When Ti2VSn (space group P4/mmm) is calculated with r2SCAN, the average volume per atom is 17 Å^3/atom.
When ZnGeN2 (space group R-3m) (+2% biaxial strain parallel to (10-10)) is calculated with r2SCAN, the average volume per atom is 10 Å^3/atom. In experiments on unstrained ZnGeN2 (Pna21), the volume is 11.40 Å³/atom (diffraction).
We ran r2SCAN on RbAg2RhF6 (space group R-3) (+0.8% biaxial strain in the (11-20) plane) and found that its average volume per atom is 17 Å^3/atom.
When Sc2Co3Ga (space group R-3m) (P = 2.5 GPa) is calculated with HSE06, the average volume per atom is 14 Å^3/atom.
When PbGe8Si3 (space group P3m1) (P = 2 GPa) is calculated with MS2, the average volume per atom is 23 Å^3/atom.
When KCO2H (space group Cmcm) is calculated with r2SCAN, the average volume per atom is 14 Å^3/atom.
We ran PBEsol on Au2AgSn (space group Pm) and found that its average volume per atom is 19 Å^3/atom.
When MoRh6Ga (space group P4/mmm) is calculated with PBEsol, the average volume per atom is 14 Å^3/atom.
When Cr3Si-type Nb3Si is calculated with PET-MAD-S 1.6 (machine-learned potential), the average volume per atom is 17 Å^3/atom. Measurements on Nb3Si (Pm-3m) find a volume of 18.79 Å³/atom (diffraction).
We ran optPBE-vdW on K2TlPBr6 (space group R-3) and found that its average volume per atom is 36 Å^3/atom.
When SnPb5O8 (space group P-1) is calculated with rVV10, the average volume per atom is 18 Å^3/atom.
We ran HSE12 on Y2AgF8 (space group C2/m) and found that its average volume per atom is 15 Å^3/atom.
When Li2SnSSe2 (space group Imm2) is calculated with r2SCAN, the average volume per atom is 24 Å^3/atom.
When Ba2ZnO2Br2 (space group C2/m) is calculated with LDA, the average volume per atom is 23 Å^3/atom.
When BeMg2O3 (space group Imm2) is calculated with r2SCAN+D3(BJ)-ATM, the average volume per atom is 10 Å^3/atom.
When MgHg4SSe4 (space group R3m) is calculated with PBEsol0, the average volume per atom is 27 Å^3/atom.